Simulation summary

crystal  space group  case  method  remark  calculated band gap [eV]  observed
Sr2Pd  I4/mcm, no. 140  (101) facet, film thickness 5.1 Å  DFT-HSE06  -  0.0  -
HfRhSi  -  (100)-oriented film, ca. 13 Å thick, outermost hafnium exchanged for niobium  MS-PBEl  -  0.0  -
RhAg5Au3  Imm2, no. 44  -  DFT-r2SCAN  -  0.0  -
Sc4CuAu3Ga4  Pm, no. 6  -  DFT-r2SCAN  -  0.0  -
Rh2B  Pnma, no. 62  (010) facet, film thickness 3.8 Å  DFT-HSE06  -  0.0  -
WMoSTe3  P2_1/m, no. 11  ultrathin sheet, 1L  DFT-HSE06  -  1.6  -
Pb4SeTe2S  Cmmm, no. 65  -  B1WC  -  0.7  -
Pb3CdSSe3  Cm, no. 8  (010) facet, film thickness 8.4 Å  HLE16  -  2.3  -
Sc2Ni3Si  P6_3/mmc, no. 194  (10-10) facet, film thickness 12.8 Å  HSE12  -  0.0  -
NbPdSi  P-62m, no. 189  (10-10) facet, film thickness 3.7 Å  DFT-r2SCAN  -  0.0  -
CaBi2O4  C2/m, no. 12  -  WC  -  1.9  -
tetragonal YNbO4  I41/a  -  DFT-HSE06  -  5.5  YNbO4 (C2/c): band gap = 4.4 eV (transmittance)
V2Mn3CoSi2  R3m, no. 160  (11-20) facet, film thickness 9.9 Å  DFT-PBEsol  doubtful  0.0  -
Bi3S4  R-3m, no. 166  ultrathin sheet, 1L  HSEsol  -  0.0  -
Sc2Rh4Ag2B  I4/mmm  -  DFT-HSE06  -  0.0  -
PtAu4Ag4  I4/mmm, no. 139  -  r2SCAN+D3(BJ)-ATM  -  0.0  -